First-principles data

Within rSCAN, Li2AuGe [F-43m] is found to have a DOS near E_F (about ±0.2 eV) of 0.249 states/eV per atom and an average electron speed at the Fermi level of 10.07 10⁵ m/s. TaSiC2 [P-4m2] was studied in DFT-PBEsol, where its DOS near E_F (about ±0.2 eV) equals 0.240 states/eV per atom, its G_VRH equals 79.33 GPa, its E_VRH equals 212.2 GPa, its C11 equals 396.0 GPa, its C12 equals 96.31 GPa and its C13 equals 159.3 GPa. Within DFT (LDA), YGa2 [P6/mmm] is found to have a DOS near E_F (about ±0.2 eV) of 0.417 states/eV per atom and an average electron speed at the Fermi level of 6.384 10⁵ m/s. Measurements on HfN (Fm-3m) find a plasma energy of 8.01 eV (film, 295 K, Drude-Lorentz fit to published optical spectra). rock-salt HfN [Fm-3m] (+2.4% biaxial strain in the (110) plane) was studied in DFT (r2SCAN), where its DOS near E_F (about ±0.2 eV) equals 0.299 states/eV per atom, its average electron speed at the Fermi level equals 10.87 10⁵ m/s, its Drude plasma energy ħω_p averaged over directions equals 9.014 eV, its ρ × λ (directional average) equals 6.982 10⁻¹⁶ Ω m², its total energy per atom referenced to zero strain equals 21.25 meV atom⁻¹ and its mean biaxial stress (tension positive) equals 11.81 GPa.